First-principles data

Within r2SCAN+rVV10, MgP₃Te (space group P2₁) is found to have a density of 3.09 g cm⁻³, a formation energy with respect to competing phases of 45 meV per atom and an E_coh of 3.36 eV per atom.
K₃Cu₃SeS₂ (space group Cmcm) was studied in an independent-particle absorption spectrum (r2SCAN+rVV10, shifted to HSE06's gap), where its calculated offset of the absorption edge above E_g equals 0.01 eV, its 589 nm birefringence equals 0.536 and its RI at 589 nm equals 2.46.
Within DFT (r2SCAN), yttrium zirconium boride (YZrB₄) (space group P6/mmm) is found to have an average volume per atom of 11.1 A^3/atom.
beryllium aluminum rhodium selenide (BeAlRhSe₄) (space group Imma) was studied in DFT (r2SCAN), where its blueshift of the highest-frequency Raman-active mode under 1% linear compression equals 25.1 cm-1.
Within r2SCAN+U, AgVO3 (space group R3c) is found to have a density of 6.14 g cm⁻³ and a formation energy with respect to competing phases of 93 meV per atom. In experiments on AgVO3 (orthorhombic), the density is 5200 kg/m³.
intermetallic Pt₂Cu₄Zn (space group C2/m) (start: r²SCAN) was studied in G0W0@r2SCAN, where its inelastic lifetime τ of 2 eV electrons in the G0W0 approximation equals 11.6 fs, its G₀W₀ IMFP for 2 eV electrons equals 13.4 nm, its τ_h at 2 eV (G₀W₀) equals 8.1 fs, its hole IMFP at 2 eV (G0W0) equals 0.9 nm and its G₀W₀ IMFP for 5 eV electrons equals 2.6 nm.
Ba4Bi3F4 (space group I4/mmm) was studied in r2SCAN+rVV10, where its spectral width of the transparent region above the lowest plasmon frequency equals 0.00 eV, its bandwidth of hyperbolic dispersion equals 2.10 eV, its C* equals 41, its lightness L* equals 77, its colour coordinate a* equals 4 and its b* equals 40.
Within DFT (r2SCAN), copper mercury gallium telluride (CuHgGaTe₃) (space group Cm) is found to have a formation energy of -0.29 eV per atom.
Within r2SCAN+rVV10, Zr4AsN4Br2 (space group R-3m) is found to have a modulus of elasticity in shear of 30 GPa and a Young's modulus of elasticity of 80 GPa.
Within DFT (r2SCAN), Co2FeSi (space group Fm-3m) is found to have an average volume per atom of 11.0 A^3/atom.
Within DFT (r2SCAN), Be₂Ge₃O₈ (space group P2₁/c) is found to have a formation energy of -2.10 eV per atom.
Within DFT (r2SCAN), the phenacite-type Ge₃N₄ (101̄0) surface (remark: may be polar) is found to have a surface formation energy of 1.77 J/m^2.
intermetallic Pt₇Cu (space group Fm3̄m) was studied in DFT (r2SCAN), where its average volume per atom equals 14.9 A^3/atom. As measured, it has a volume of 14.77 Å³/atom (diffraction).
Ca2Y3Te4F2 (space group P-3m1) was studied in r2SCAN+rVV10, where its density equals 5.35 g cm⁻³, its formation energy with respect to competing phases equals 86 meV per atom, its E_coh equals 4.95 eV per atom and its DOS at E_F equals 0.36 per eV per atom.
the intermetallic TaMo₃ (114) surface (space group P4/mmm) was studied in DFT (r2SCAN), where its E_vac − E_F equals 3.98 eV.
lead hafnium sulfide (Pb₃Hf₂S₇) (space group Cmc2₁) was studied in r2SCAN+rVV10, where its K_0 equals 61 GPa.